First-principles data

Compound  Symmetry  Case  Method  Remark  Result  experiment
TiGeO4  Cmmm  under biaxial strain of +1% in the (010) plane, other dimensions fixed  PBEsol  -  ⟨d_NN⟩ 1.926 Å; shortest bond length from O to its first coordination sphere 1.907 Å; longest O–neighbour distance in the first coordination sphere 1.990 Å  -
ZrTi2  I4/mmm  -  PET-OMAD-S (machine-learned potential)  -  enthalpy of formation 0.06 eV/atom  -
CoNiGeSi  Pmm2  -  PBEsol  without LO-TO splitting  top zone-centre optical mode 359 cm^-1  -
PtPdSi2  Pmn21  +0.8% uniaxial strain along [100]  PBEsol  -  volume per atom 14.7 A^3/atom  -
wurtzite SiGe  P6_3mc  (0001) biaxial strain, ε = +3%  rSCAN  without LO-TO splitting  top zone-centre optical mode 405 cm^-1  Si0.5Ge0.5 (diamond-type random alloy, Fd-3m): highest zone-centre phonon = 490 cm⁻¹ (film, 300 K, Raman scattering)
LaIr2  Fd-3m  -  WC  doubtful  D(E) averaged from about 0.2 eV below to about 0.2 eV above E_F 0.559 states/eV per atom  -
Be2YN2Cl  P-6m2  -  PET-OMat-S (machine-learned potential)  -  volume per atom 11.9 A^3/atom  -
IrPd3  P-6m2  under 2 GPa  optB88-vdW  -  electronic DOS g(E_F) 1.737 states/eV per atom  -
monoclinic indium monoselenide  -  (001) biaxial strain, ε = +3.6%  PBE+D3(BJ)  -  longest In–neighbour distance in the first coordination sphere 2.868 Å; perpendicular strain ε_⊥ along the (001) normal -6.631 %  -
ScInGa2O6  Cm  -  MACE-MPA-0 (machine-learned potential)  -  enthalpy of formation -2.27 eV/atom  -
Zn2Sc3AlO8  R-3m  -  PBEsol  -  volume per atom 11.2 A^3/atom  -
SnAl2  P-3m1  -  PBE  -  D(E) averaged from about 0.2 eV below to about 0.2 eV above E_F 0.486 states/eV per atom; Fermi-surface average of v_F 13.45 10⁵ m/s  -